Simulation summary

We ran DFT (LDA) on hexagonal V2WB6 (space group P6/mmm, No. 191) and found that its calculated band gap is 0.00 eV.
When the (100) surface of CaCo2Sb2 (space group I4/mmm) (8.5 Å film) is calculated with DFT-HSE06, the calculated band gap is 0.00 eV.
When orthorhombic ZnSnSCl2 (space group Cmcm, No. 63) is calculated with DFT-r2SCAN, the calculated band gap is 2.54 eV.
When a (001)-oriented monoclinic AgAs2 surface (space group P21/c, No. 14) (3.9 Å slab) is calculated with mTASK, the calculated band gap is 0.00 eV.
Experiment gives NdScO3 (Pnma) a band gap of 5.52 eV (film, ellipsometry). We ran HISS on perovskite NdScO3 and found that its calculated band gap is 6.67 eV.
We ran r²SCAN+rVV10 on monoclinic Y2Sc2AlN5 (space group C2/m, No. 12) and found that its calculated band gap is 0.64 eV.
When tetragonal Hf3Pd5 (space group P4/mmm, No. 123) is calculated with mBEEF, the calculated band gap is 0.00 eV.
We ran DFT (LDA) on a (100) film of CrRh8 (about 8 Å thick ({110} on the underlying cubic axes), with Ir for the outermost Rh) and found that its calculated band gap is 0.00 eV.
We ran PBEsol+SOC on CaIrCoSi2 (space group I-4m2) and found that its calculated band gap is 0.00 eV.
We ran HSE12 on the (11-20) surface of Ce2N2Se (space group P-3m1) (7.8 Å film) and found that its calculated band gap is 2.53 eV.
We ran DFT-PBEsol on tetragonal La2Pd2In (space group P4/mbm, No. 127) and found that its calculated band gap is 0.00 eV.
Experimentally, CuInSeS (I-42d) has a band gap of 1.25 eV (powder, diffuse reflectance). We ran PBE0-1/3 on monoclinic CuInSeS (space group Cc, No. 9) and found that its calculated band gap is 2.42 eV.
We ran DFT-HSE06 on Ca4Pd3Zn (space group Pmm2) and found that its calculated band gap is 0.00 eV.
We ran DFT-HSE06 on a thin film exposing the (100) face of YMnPdSi2 (approximately 8 Å thick) and found that its calculated band gap is 0.00 eV.
We ran HSE03 on orthorhombic MnTeMoO6 (space group P21212, No. 18) (remark: not the ground state) and found that its calculated band gap is 2.64 eV.
We ran OFR2 on rhombohedral Ba2AuCu (space group R3m, No. 160) and found that its calculated band gap is 0.00 eV.
We ran HISS+SOC on a (010)-oriented orthorhombic TiPdSi surface (space group Pnma, No. 62) (7.5 Å slab) and found that its calculated band gap is 0.00 eV.
We ran DFT-HSE06 on a (101)-oriented tetragonal Sr5Mg4Zn surface (space group P4/mmm, No. 123) (11.9 Å slab) and found that its calculated band gap is 0.00 eV.
When a (110)-oriented tetragonal CoPtCuAl5 surface (space group P4mm, No. 99) (10.0 Å slab) is calculated with HSE12s, the calculated band gap is 0.00 eV.
When a (11-20)-oriented rhombohedral Sr2AsCl surface (space group R-3m, No. 166) (4.5 Å slab) is calculated with DFT-PBEsol, the calculated band gap is 1.21 eV.
When a (010)-oriented orthorhombic In2TeMoO8 surface (space group Cmmm, No. 65) (10.4 Å slab) is calculated with DFT-HSE06 (remark: doubtful: the cell's symmetry or starting geometry may have kept it from a lower structure), the calculated band gap is 0.52 eV.
We ran DFT-HSE06 on Ca4Rh4SnSi2GeN4 (space group Pm) and found that its calculated band gap is 0.00 eV.
We ran DFT-PBEsol on a (11-20)-oriented trigonal CaIr2O6 surface (space group P-31m, No. 162) (5.2 Å slab) and found that its calculated band gap is 0.00 eV.
When rhombohedral FrOsF6 (space group R-3, No. 148) is calculated with DFT-HSE06, the calculated band gap is 3.69 eV.
We ran DFT-PBEsol on a (10-10)-oriented hexagonal Mg3Ir2PtIn3 surface (space group P-62m, No. 189) (19.7 Å slab) and found that its calculated band gap is 0.00 eV.
We ran r²SCAN+SOC on the (100) surface of Zn3Se2Te (space group I-4m2) (4.1 Å film) and found that its calculated band gap is 2.46 eV.
When a sheet of Lu2PbCl2 (space group R-3m) (1 layer) is calculated with HSE03, the calculated band gap is 0.15 eV.
We ran HISS+SOC on a (101)-oriented tetragonal ScTe4 surface (space group P4/mcc, No. 124) (9.7 Å slab) and found that its calculated band gap is 0.75 eV.
We ran WC on a (100)-oriented monoclinic In5Sn2Bi4 surface (space group P2/m, No. 10) (8.3 Å slab) and found that its calculated band gap is 0.00 eV.
When the (110) surface of Sc5RuPd4 (space group P4/mmm) (6.9 Å film) is calculated with vdW-DF-C09, the calculated band gap is 0.00 eV.
We ran DFT-r2SCAN on monoclinic Ca2Ru3O10 (space group C2/m, No. 12) and found that its calculated band gap is 0.00 eV.
We ran DFT-r2SCAN on HfZrCo2Zn2 (space group Pm) and found that its calculated band gap is 0.00 eV.